Simulation summary

KLi3H8N4 in I-4, on the lattice of AgLi3H8N4 / PBEsol / mean nearest-neighbour distance 1.308 Å / avg. NN distance at the K site (14 neighbors) 2.677 Å
Al3PAs2 in Imm2 / HSE06+D4 / calculated minimum vertical band gap 2.289 eV
ordered ZrS0.5Se1.5 in P-3m1, P-3m1 order with 25% unlike pairs / LDA (remark: doubtful: the gap is so narrow that the bands may be crossed or inverted) / calculated band-gap energy 0.07 eV
Th3Al2 in P4/mbm, +3% biaxial strain in the (001) plane / PET-MAD-S 1.6 (machine-learned potential) (remark: without LO-TO splitting) / top zone-centre optical mode 299 cm⁻¹
TiCoCu2 in P4mm / PBE / DOS at EF 0.505 states/eV per atom / mean Fermi velocity ⟨vF⟩ 3.236 10⁵ m/s
YBa2Cu3O7 in Pmmm, +1% uniaxial strain along [100] / PBEsol / strain-induced change in total energy 0.399 meV/atom / uniaxial normal stress (compression negative) 1.364 GPa
ordered In0.5Ga0.5SbN2 in P3m1 / PET-OMAD-S (machine-learned potential) / c11 93.58 GPa / c12 76.63 GPa / c13 21.93 GPa / c33 59.30 GPa / c44 -26.88 GPa
Ta2PdCoSi4 in Pm, at 3 GPa / PBEsol / D(E) averaged from about 0.2 eV below to about 0.2 eV above EF 0.489 states/eV per atom
Cs4CdPb3Br12 in Im-3m, -1.2% biaxial strain in the (001) plane / PBEsol / strain-induced change in total energy 2.237 meV/atom / mean in-plane stress σ∥ (positive = tensile) -0.748 GPa
AuCu3-type ScIn3 in Pm-3m, -1.2% uniaxial strain along [111] / PBEsol / lattice parameter a 4.448 Å / density 7.349 g/cm³ / mean nearest-neighbour distance 3.129 Å / min. In–1NN distance 3.129 Å / longest In bond length in the first coordination shell 3.161 Å / average lateral strain 0.352 % [lab value: unstrained ScIn3 (Pm-3m): a = 4.46 Å (diffraction)]
Al8Te3Se3S2 in Pm / PBE+D3(BJ) / hole eff. mass (directional harmonic avg.) 0.436 m_e
hafnium disulphide, 2D form, +3% uniaxial strain in its plane, at right angles to a shortest lattice vector, other dimensions held / PBE (remark: without LO-TO splitting) / top zone-centre optical mode 308 cm⁻¹
ordered Si0.5Ge0.5 in P3m1, +3% biaxial strain in the (11-20) plane / HSE06 / calculated minimum vertical band gap 1.225 eV
L12 TiPd3 / r2SCAN / V/N 14.8 A^3/atom [lab value: volume 13.94 Å³/atom (diffraction)]
fcc copper, at 2.5 GPa / PBEsol / D(E) averaged from about 0.2 eV below to about 0.2 eV above EF 0.293 states/eV per atom / mean Fermi velocity ⟨vF⟩ 11.03 10⁵ m/s / temperature of fusion (T_fus) 1491 K [lab value: Cu (Fm-3m) at ambient pressure: melting point 1087 °C (in reducing atmosphere)]
GeSiCSn in Pmn21, -3% uniaxial strain along [100] / LDA / D(E) averaged from about 0.2 eV below to about 0.2 eV above EF 0.292 states/eV per atom
Hf2TiSe4Te2 in P3m1, +2.4% biaxial strain in the (0001) plane / PBE+D3(BJ) / strain-induced change in total energy 8.473 meV/atom / mean in-plane stress σ∥ (positive = tensile) 2.365 GPa
Ru2CoNi in P4/mmm, on the lattice of Fe2CoNi / LDA / net spin moment 0.24 μB per atom
Bi2OSCl2 in P-4m2 / PW91 / calculated minimum vertical band gap 1.610 eV
SnGe3S2Se2 in Pm / WC / me* 0.38 m_e
Ba3Ti2SnO9 in P4/mmm, at 4 GPa / r2SCAN (remark: doubtful) / hole eff. mass (directional harmonic avg.) 1.389 m_e
CaZnO2 in P3m1 / rigid-ion Morse (force field) / isotropic shear modulus μ (Hill approximation) 10.27 GPa / VRH Young's modulus 29.69 GPa / c11 106.3 GPa / c12 70.95 GPa / c13 82.47 GPa / c33 173.7 GPa
LaCr2BO6 in R32 / LDA / highest spin moment of any atom 2.698 μ_B
ordered MoS0.5Se0.5Te in P3m1, -1% biaxial strain in the (0001) plane / LDA / strain-induced change in total energy 2.961 meV/atom / mean in-plane stress σ∥ (positive = tensile) -2.245 GPa
FeZrPTe2, 2D form / LDA (remark: doubtful) / electron work function 4.89 eV
WCrO6 in P4/mmm, -2% biaxial strain in the (001) plane / WC / net spin moment 0.02 μB per atom
InTaO4 in Cmmm / PBE / formation energy per atom -2.31 eV per atom
Mg2SnTiO6 in Pmm2 / r2SCAN / formation energy per atom -2.45 eV per atom
ordered InP0.8As0.2 in I-4 / GFN1-xTB (tight binding) / V/N 26.9 A^3/atom
strontium germanate in R32 / PBE (remark: without LO-TO splitting) / top zone-centre optical mode 724 cm⁻¹
HfSnO4, 2D form / PBEsol / ionisation energy 8.12 eV
β-magnesium dichloride in P-3m1, +1.5% biaxial strain in the (0001) plane, other dimensions held / r2SCAN / hole eff. mass (directional harmonic avg.) 1.389 m_e